First-principles data

Ba₂NCl (space group R3̄m) / SCAN / calculated VBM–CBM gap: 1.25 eV
NiCu₂In (space group F4̄3m) / MACE-MPA-0 (machine-learned potential) / GH: 25.29 GPa / isotropic Young's modulus in the Voigt–Reuss–Hill (VRH) scheme: 71.10 GPa / stiffness matrix element C11: 128.8 GPa / stiffness matrix element C12: 124.2 GPa / stiffness matrix element C44: 73.62 GPa / Poisson's ratio (Voigt–Reuss–Hill average): 0.406
LiPt (space group P6̄m2) / DFT-PBEsol (remark: doubtful) / density of states within about 0.2 eV of the Fermi energy: 0.297 states/eV per atom
TaMo₂ (space group I4/mmm) / EAM (force field) / lowest optical-branch frequency at the BZ center (negative for an imaginary mode): 152.9 1/cm
Ru₂P (space group Fm3̄m) / DFT-PBE / density of states within about 0.2 eV of the Fermi energy: 1.276 states/eV per atom / average vF: 4.818 10⁵ m/s / GH: 52.37 GPa / isotropic Young's modulus in the Voigt–Reuss–Hill (VRH) scheme: 146.8 GPa / stiffness matrix element C11: 419.2 GPa / stiffness matrix element C12: 162.7 GPa
Sr₂NI (space group R3̄m) / DFT (LDA) / mean atomic volume: 25.2 A^3/atom [experimental value: volume = 26.83 Å³/atom (diffraction)]
B2 IrAl (space group Pm-3m), -1.5% biaxial strain in the (001) plane / optB86b-vdW / density of states within about 0.2 eV of the Fermi energy: 0.305 states/eV per atom / unscreened plasma energy averaged over polarisation directions: 4.663 eV / Drude plasma frequency for light polarized in the basal plane: 4.402 eV / c-axis unscreened plasma energy: 5.146 eV / bulk resistivity × MFP, directional mean: 17.32 10⁻¹⁶ Ω m² / in-plane ρλ product: 26.11 10⁻¹⁶ Ω m²
RbTlO₂ (space group R3̄m) / DFT-r2SCAN / mean atomic volume: 16.9 A^3/atom
wurtzite BP / PET-OMAD-S (machine-learned potential) / GH: 137.8 GPa / isotropic Young's modulus in the Voigt–Reuss–Hill (VRH) scheme: 322.3 GPa / maximum zone-centre vibrational frequency of the computational cell: 789.5 1/cm / Poisson's ratio (Voigt–Reuss–Hill average): 0.169 / polycrystalline longitudinal elastic wave velocity vl: 10.74 km s⁻¹ / S-wave velocity of the polycrystalline material: 6.775 km s⁻¹ [experimental value: BP (F-43m): shear modulus = 136 GPa, Young's modulus = 362 GPa (polycrystal, nanoindentation), Poisson's ratio = 0.19]
wurtzite CdS (space group P6₃mc), at 4.5 GPa / DFT (LDA) / mean atomic volume: 22.4 A^3/atom [experimental value: CdS (P63mc) at ambient pressure: volume = 25.12 Å³/atom (diffraction)]
IrPt3 (space group Pm-3m) / DFT (LDA) / density of states within about 0.4 eV of the Fermi energy: 1.409 states/eV per atom
ScAlN2 (space group P4/nmm), +0.8% biaxial strain in the (001) plane / RPBE / energy relative to the unstrained structure: 1.280 meV per atom / mean in-plane stress σ∥ (positive = tensile): 2.618 GPa
Mg₃Bi₂ (space group P3̄m1), in the Mg₃Sb₂ lattice / DFT-PBEsol / mean nearest-neighbor separation: 2.899 Å / avg. NN distance at the Bi site (7 neighbors): 2.957 Å
RbNaBr₂ (space group P4/mmm) / DFT (LDA) / mean atomic volume: 32.0 A^3/atom
HfTiCN (space group P4/mmm) / SevenNet-0 (machine-learned potential) (remark: without LO-TO splitting) / ω_max(Γ): 602 1/cm
WVC₂ (space group Pmm2) / DFT-r2SCAN / density of states within about 0.2 eV of the Fermi energy: 0.717 states/eV per atom / average vF: 2.937 10⁵ m/s / GH: 195.6 GPa / isotropic Young's modulus in the Voigt–Reuss–Hill (VRH) scheme: 492.0 GPa / unscreened plasma energy averaged over polarisation directions: 4.905 eV / bulk resistivity × MFP, directional mean: 7.698 10⁻¹⁶ Ω m²